First-principles data

We ran r2SCAN on RuPt2 (P-3m1) (remark: without LO-TO splitting) and found that its highest zone-center phonon frequency is 205 cm-1.

We ran r2SCAN on FrFeF6 (No. 166) (using the FrRuF6 cell parameters) (remark: without LO-TO splitting) and found that its highest zone-center phonon frequency is 677 cm-1.

We ran GFN1-xTB (tight binding) on 3R-niobium(IV) sulfide (remark: doubtful: it relaxed to a cell whose proportions differ from the given one's by over 8%; without LO-TO splitting) and found that its highest zone-center phonon frequency is 344 cm-1. Experiment gives it a highest zone-centre phonon of 450 cm⁻¹ (3-layer polytype, Raman spectroscopy).

When Fe2GaC (No. 12) is calculated with HSE06 (remark: not the ground state; without LO-TO splitting), the highest zone-center phonon frequency is 619 cm-1.

We ran PET-OMAD-S (machine-learned potential) on Mg3Sr (No. 225) (remark: without LO-TO splitting) and found that its highest zone-center phonon frequency is 201 cm-1.

We ran HSE06 on In3GaSeS3 (Pm) (-2% biaxial strain in the (001) plane) (remark: without LO-TO splitting) and found that its highest zone-center phonon frequency is 352 cm-1.

We ran r2SCAN on Ga2Al2PSb3 (No. 38) (remark: without LO-TO splitting) and found that its highest zone-center phonon frequency is 381 cm-1.

When GdNi4Sn (No. 65) is calculated with r2SCAN (remark: without LO-TO splitting), the highest zone-center phonon frequency is 304 cm-1.